With r2SCAN+rVV10, we obtain for AgMgInSe3 (Cm) an E_f of -0.80 eV atom⁻¹.

With r2SCAN+rVV10, we obtain for the (100) surface of LiRh4InGa4 (P4/m) an electron work function of 4.49 eV.

Calculations on PdTe3 (R-3m) with r²SCAN yield an atomic volume of 26.3 Å³/atom.

Calculations on L12 Pt3Sn (Pm-3m) with GGA-PBEsol yield a Wulff-shape surface energy Σγ_hkl A_hkl/ΣA_hkl of 1.59 J/m², a percentage of total facet area from the dominant form in the equilibrium morphology of 58 %, an equilibrium crystal shape (ECS) flatness of 1, a degree of elongation of the equilibrium particle shape of 1, a sphericity of the Wulff shape of 0.93 and an E_form (5 nm NP) of -0.191 eV atom⁻¹.

Calculations on the (0001) surface of PdMo13S26 (P-3) with r2SCAN+rVV10 yield an ionization energy of 5.54 eV.

With r2SCAN+rVV10, we obtain for Cd3I5 (P3m1) a B_0 of 18 GPa.

Calculations on Mn2B (P-3m1) with r²SCAN yield an atomic volume of 11.2 Å³/atom. Experiment gives Mn2B (I4/mcm) a volume of 9.29 Å³/atom (diffraction).

With r²SCAN, we obtain for RuIr2Zn9 (P63/mmc) a shear modulus of 51 GPa and a Young's modulus of 139 GPa.

With r²SCAN, we obtain for ScNiAs (P6_3/mmc) an E_f of -1.06 eV atom⁻¹.

With HSEsol, we obtain for Bi2O3 (P-421c) an E_f of -1.16 eV atom⁻¹. In experiments on Bi2O3 (P21/c), the formation enthalpy is -577 kJ/mol (298 K).

With r2SCAN+U, we obtain for TiNb2O7 (C2/m) a calculated smallest direct gap of 2.11 eV.

With r²SCAN, we obtain for the (100) surface of Sc2CuSi2 (P4/mbm) a surface energy γ of 1.60 J/m².